Calculations on 9R Li (space group R-3m) with DFT (PBEsol) yield a crystal density of 0.575 g cm⁻³, an average nearest-neighbour interatomic distance of 3.042 Å, a lattice constant a of 3.057 Å, a c-axis lattice parameter of 22.30 Å and a shortest Li–X distance (X any atom) of 3.042 Å. In experiments on it, a = 3.101, c = 22.765 Å (20 K, diffraction). In experiments on Li (Im-3m), the density is 0.534 g/cm³ (at STP). Calculations on Rb2CrCl2Br2 (space group I4/mmm) (spins alternating (101) planes) with DFT (r2SCAN) (remark: doubtful: it includes the strain energy of another functional's geometry) yield an energy referenced to the state obtained from a ferromagnetic (FM) initial guess of 161.9 meV per Cr atom. Calculations on C18H14O2Se2 (space group P-1) (at 2 GPa) with r²SCAN+D3(BJ) yield a computed bandgap of 0.58 eV. With DFT (PBEsol), we obtain for NbCo2Si (space group Fm-3m) a volume of 12.2 Å3/atom. With mTASK, we obtain for CoPtNi2Si4 (space group I4mm) (-1.2% biaxial strain in the (001) plane) a mean density of states in a window of roughly ±0.2 eV centred on E_F of 0.251 states/eV per atom. With DFT (PBEsol), we obtain for Na2InAlTe4 (space group I-4) a conduction-band effective mass of 0.21 m0. Calculations on C4Cl4S3 (space group P-1) (at 3 GPa) with r²SCAN+D3(BJ) yield a direction-averaged hole mass m_h (harmonic mean) of 3.190 m0. With PET-OMat-S (machine-learned potential), we obtain for PtTl2F6 (space group P-3m1) (+3% uniaxial strain along [1-100], other dimensions held) a strain energy of 1.595 meV per atom and a stress along the uniaxial loading direction (positive for tension) of 0.910 GPa.